Calculated properties

GGA-PBEsol run on rhombohedral ordered ZnS₀.₅Se₀.₅ (#160) (remark: doubtful: it includes the strain energy of another functional's geometry) finished: ΔE (vs. P3m1 phase) = -3.50 meV/atom
GGA-PBEsol run on AuCoSe2 (Amm2) finished: theoretical density = 8.194 g cm⁻³, average nearest-neighbor distance = 2.384 angstrom, unit cell dimension a = 17.08 angstrom, lattice constant b = 3.781 angstrom, lattice parameter c = 7.791 angstrom, average Co-site bond length (5 nearest neighbors) = 2.407 angstrom
r²SCAN+rVV10 run on hexagonal dipalladium silicide (#194), at the lattice parameters of Ni₂Si finished: DOS within ~0.2 eV of EF = 0.300 states/eV per atom
r²SCAN run on tetragonal Cu₂ZnTiS₄ (#121) finished: calculated minimum direct band gap = 0.985 eV
HSEsol run on trigonal MgCd₂ZnO₄ (#156), -4.5% biaxial strain in (0001), no Poisson relaxation finished: calculated VBM–CBM gap = 1.21 eV
GGA-PBEsol run on orthorhombic tantalum(V) oxide (#55), [010], [100] shear strain component = +1.12% finished: strain energy per atom = 0.211 meV/atom, τ_shear = 0.338 GPa
r²SCAN run on KCu2NbSe4 (Ama2), -2.4% biaxial strain in the (001) plane (remark: doubtful) finished: hole conductivity effective mass (directional harmonic mean) = 1.012 mₑ
HSE run on 6H-carborundum finished: calculated VBM–CBM gap = 2.98 eV; vs experiment: band gap 2.86 eV (α (mainly 6H), 298 K)
r²SCAN+rVV10 run on tetragonal BaSrZr₂O₆ (#123), (001)-plane biaxial strain: -4.5% finished: electron effective mass m* = 0.48 mₑ
r²SCAN run on tetragonal PNbS₄ (#82), (001)-plane biaxial strain: +2% finished: minimum optical phonon frequency ω_min at the Γ point (imaginary modes negative) = 108.9 cm^-1
r²SCAN run on orthorhombic CoAgSi₂ (#31), at the lattice parameters of CoAgGe₂ finished: DOS within ~0.2 eV of EF = 0.409 states/eV per atom
AM05 run on trigonal lanthanum lutetium oxide (#156) finished: calculated minimum direct band gap = 4.340 eV; vs experiment: LaLuO3 (perovskite, Pnma): optical gap 5.6 eV
GGA-PBE run on Al4HfZrC5 (R3m), +1.6% biaxial strain in the (0001) plane finished: cell volume per atom = 12.3 Å^3/atom
GGA-PBE run on CuAu-ordered Ga₀.₅Al₀.₅As finished: theoretical density = 4.327 g cm⁻³, average nearest-neighbor distance = 2.483 angstrom
r²SCAN run on CdSnO3 (R32), +3% biaxial strain in the (0001) plane, other dimensions held finished: strain energy per atom = 27.50 meV/atom, mean in-plane stress (negative in compression) = 10.61 GPa
PET-OMat-S (machine-learned potential) run on In2GaAlAs4 (Cm) finished: E_form = -0.30 eV per atom
r²SCAN+rVV10 run on Sn2SSe (Pmc21) finished: shear modulus (VRH average) = 20.69 GPa, Young's modulus E in the Hill approximation = 50.99 GPa, νH = 0.232
LDA run on parkerite-type Pd₃Bi₂Se₂ finished: DOS within ~0.4 eV of EF = 0.341 states/eV per atom
r²SCAN run on triclinic CuMnO₂ (#2), under 1.5 GPa pressure finished: largest O–ligand distance in the first coordination shell = 1.935 angstrom, volume strain εV = -1.282 %
LDA (VWN) run on tetragonal MnFe₂Pd₉ (#123) finished: calculated VBM–CBM gap = 0.00 eV
PET-OMat-S (machine-learned potential) run on tetragonal HfNi₂Si₂ (#139) finished: E_form = -0.76 eV per atom
PBEsol+D3 run on monoclinic Na₂Bi₂S₃Te (#8), under uniaxial strain of -0.8% in the [100] direction finished: electron effective mass m* = 0.21 mₑ
LDA run on NbWS₄, ultrathin sheet, in-plane uniaxial ε = +2%, ⊥ shortest lattice translation finished: workfunction = 6.21 eV
GGA-PBE run on orthorhombic HfPtSi₄ (#38), under 4 GPa pressure finished: unit cell dimension a = 4.341 angstrom, lattice constant b = 3.486 angstrom, lattice parameter c = 11.93 angstrom, theoretical density = 8.939 g cm⁻³, average nearest-neighbor distance = 2.578 angstrom
r²SCAN run on rammelsbergite (NiAs2) (Pnnm) (remark: doubtful: it includes the strain energy of another functional's geometry) finished: ΔE (vs. C2/c phase) = -95.38 meV/atom
GGA-PBE run on orthorhombic CrNbTe₄ (#65) finished: DOS within ~0.2 eV of EF = 0.674 states/eV per atom, spin polarisation near the Fermi level = 20.04 %, maximum local spin moment = 2.604 Bohr magnetons
SCAN run on Hf₃S₅Se, ultrathin sheet finished: VBM depth below vacuum = 6.46 eV
GGA-PBEsol run on SrCoOSe (Cmcm) finished: E_form = -1.40 eV per atom
MACE-MPA-0 (machine-learned potential) run on rhombohedral SrSc₂SnO₆ (#155) (remark: without LO-TO splitting) finished: highest Γ-point phonon frequency = 703 cm^-1
PET-OMat-S (machine-learned potential) run on zincblende cadmium(II) sulfide (#216) finished: cell volume per atom = 26.1 Å^3/atom; vs experiment: volume 24.81 Å³/atom (diffraction)
GGA-PBE run on trigonal ordered Cd₀.₅Zn₀.₅O (#156), -2.25% biaxial strain in (0001), no Poisson relaxation (remark: doubtful: so small a gap may close between the k-points) finished: calculated VBM–CBM gap = 0.03 eV
PET-OMAD-S (machine-learned potential) run on SnSSe, ultrathin sheet (remark: without LO-TO splitting) finished: highest Γ-point phonon frequency = 321 cm^-1